We ran DFT-r2SCAN on CdCsAsO₄ (space group Cc, monoclinic) and found that its mass density is 4.64 g/cm3, its energy relative to competing phases is 22 meV atom⁻¹ and its cohesive energy is 3.90 eV atom⁻¹.

When barium disulfide (space group I4/mcm, tetragonal) is calculated with G0W0 with spin-orbit coupling, the calculated energy gap is 2.96 eV. As measured, BaS2 (C2/c) has a band gap of 2.72 eV (nanostructure, diffuse reflectance).

When AgTcO2F4 (space group P-421m) is calculated with DFT-r2SCAN, the magnetization M is 0.00 μB per atom.

When GaSe (space group P2/m) is calculated with r²SCAN+rVV10, the mass density is 4.82 g/cm3, the energy relative to competing phases is 84 meV atom⁻¹ and the cohesive energy is 3.46 eV atom⁻¹. Measurements on GaSe (hexagonal, layered) find a density of 5.03 g/cm³.

When ZnIBr₂Cl (space group C2/c, monoclinic) is calculated with r²SCAN+rVV10, the atomic volume is 32.8 A^3/atom.

We ran DFT-r2SCAN on GaBaSbO (space group P6₃mc, hexagonal) and found that its magnetization M is 0.00 μB per atom.

We ran DFT-PBEsol on CuPt₇Zr₄Sc₄ (space group P4̄3m, cubic) (wavelength: 633, thickness: 10) and found that its minimum ħω_p over polarizations is 5.34 eV, its ratio of the second-largest to the largest principal plasma energy is 1, its optical reflectance for 633 nm light is 62 %, its localised surface plasmon Q factor (−ε1/ε2) for 633 nm light is 0.77, its CIE 1976 lightness (L*) is 77 and its red–green coordinate a* is -1.

When AuBa₂ (space group Pnma, orthorhombic) is calculated with r²SCAN, from the optical spectrum, the ħω_p (Drude) is 2.31 eV.

We ran r²SCAN+rVV10 on ScInOBr2 (space group Pmmn) and found that its enthalpy of formation is -2.08 eV atom⁻¹.

We ran DFT-HSE06 on NiBaO₂ (space group Cmcm, orthorhombic) and found that its calculated direct band gap is 2.61 eV.

When Y2Zn6Ge3 (space group P-62m) is calculated with r²SCAN+rVV10, the spin polarization P of the electric current (P < 0 for minority spin) is 0.0 %, the rms electron velocity at the Fermi level is 4.69 10⁵ m/s, the minimum plasma frequency over all directions is 2.05 eV, the ρλ figure of merit is 48.4 10⁻¹⁶ Ω m², the product of bulk resistivity and mean free path along the most favourable axis is 37.4 10⁻¹⁶ Ω m² and the ρλ figure of merit along the least favorable axis is 56.7 10⁻¹⁶ Ω m².

We ran DFT-r2SCAN on ordered Ta₀.₅Nb₀.₅B₂ (space group Immm, orthorhombic) and found that its magnetization M is 0.00 μB per atom.

We ran r²SCAN+D4 on Y₂GeI₂ (space group R3̄m, rhombohedral) and found that its electron density-of-states effective mass is 1.95 m₀, its closest approach in energy of the next band to the lowest conduction band in the vicinity of the CBM is 2.37 eV, its electron effective mass in the lightest direction is 0.27 m₀, its maximum directional electron effective mass is 10.45 m₀, its energy of the next band above the CBM at the same k-point, relative to the CBM is 2.45 eV and its valence-band DOS effective mass is 2.11 m₀.

We ran DFT-PBEsol on MgIrSn (space group F-43m) (wavelength: 633, thickness: 10) and found that its minimum ħω_p over polarizations is 6.53 eV, its ratio of the second-largest to the largest principal plasma energy is 1, its optical reflectance for 633 nm light is 62 %, its localised surface plasmon Q factor (−ε1/ε2) for 633 nm light is 0.62, its CIE 1976 lightness (L*) is 81 and its red–green coordinate a* is 2.

When Cu₂Te₂I (space group Immm, orthorhombic) is calculated with r²SCAN+rVV10, the solar absorptivity of a planar surface is 50 %, the localised surface plasmon Q factor (−ε1/ε2) for 633 nm light is 1.57 and the optical reflectance for 633 nm light is 43 %.

We ran r²SCAN+rVV10 on yttrium(III) iodide (space group R3̄, rhombohedral) and found that its calculated monolayer Eg,dir − Eg is 0.09 eV, its ionisation energy of a free-standing layer is 6.84 eV, its vacuum level offset ΔE_vac between the two sides of an isolated layer is 0.00 eV, its calculated ΔEg (free-standing 1L − bulk) is 0.24 eV and its total magnetic moment per area of an isolated single layer is 0 μB per nm².